| Compound | Space group | Theory | Result | measured |
|---|---|---|---|---|
| Mn5Co8Ge3 | R-3m | r²SCAN | ΔHf -0.24 eV/atom | - |
| CuO6P2 | I4122 | GGA-PBE | energy gain of the FM state over the most stable alternative spin configuration 0.0 meV per magnetic atom | - |
| YNi | Pm-3m | r²SCAN | crystal density 6.41 g/cc; decomposition energy (negative if stable) 62 meV/atom; cohesive energy (E_coh) 4.70 eV/atom; DOS at the Fermi level 0.65 per eV per atom | - |
| inverse spinel CuFe2O4 | Imma | r2SCAN+U | average volume per atom 10.6 Å³ per atom | - |
| ordered Cs0.5K1.5Se | P-3m1 | HSE | calculated band-gap energy 2.73 eV | - |
| Li3LuP2 | P-3m1 | r²SCAN | shear modulus of elasticity 59.6 GPa; Young's modulus of elasticity 138 GPa | - |
| Ba3O6W | P-1 | r²SCAN | calculated band-gap energy 3.11 eV | - |
| ClFe2O4P | Fddd | r2SCAN+U | crystal density 3.74 g/cc; decomposition energy (negative if stable) 133 meV/atom | - |
| LiBe(SO4)F | Cc | HSE | calculated smallest direct gap 8.45 eV | - |
| IrSiV | F-43m | r²SCAN | crystal density 9.67 g/cc; decomposition energy (negative if stable) 62 meV/atom; cohesive energy (E_coh) 6.23 eV/atom | - |
| BeO2SZr | C2221 | GGA-PBE | shear modulus of elasticity 97 GPa; Young's modulus of elasticity 246 GPa | - |
| AsBiMnO5 | P-1 | r2SCAN+U | crystal density 6.25 g/cc; decomposition energy (negative if stable) -29 meV/atom | - |
| Cl4CrK2 | P4/mmm | r2SCAN+U | magnetic moment per atom 0.00 μB/atom | - |
| LiRhSnTh | F-43m | r²SCAN | average volume per atom 19.9 Å³ per atom | - |
| Ag2CuF4 | Cmce | r²SCAN | maximum local magnetic moment 0.73 Bohr magnetons; magnetization 0.00 T; energy gain of the FM state over the most stable alternative spin configuration -2 meV per magnetic atom | - |
| Ga5P3Se3 | I212121 | HSE | calculated smallest direct gap 2.00 eV; crystal density 4.54 g/cc | - |
| Rb2CrF6 | Fm-3m | GGA-PBE | magnetic moment per atom 0.22 μB/atom | - |
| CsBi2BS5 | P21/m | HSE | calculated band-gap energy 2.46 eV | - |
| perovskite CaCsF3 | - | r²SCAN | crystal density 4.15 g/cc; decomposition energy (negative if stable) -11 meV/atom; cohesive energy (E_coh) 4.82 eV/atom | - |
| CsAlTiO4 | F-43m | GGA-PBE | calculated band-gap energy 4.44 eV | - |
| AgLuS2 | I41md | HSE | calculated smallest direct gap 3.29 eV | - |
| CsCo2In9 | P6/mmm | r²SCAN | crystal density 7.39 g/cc; decomposition energy (negative if stable) 7 meV/atom; cohesive energy (E_coh) 2.76 eV/atom; DOS at the Fermi level 0.24 per eV per atom | - |
| Li2O4W | Fd-3m | GGA-PBE | average volume per atom 11.2 Å³ per atom | Li2O4W (C2/c): volume 10.36 Å³/atom (diffraction) |
| Be3ClFH4 | P1 | HSE | average volume per atom 11.0 Å³ per atom | - |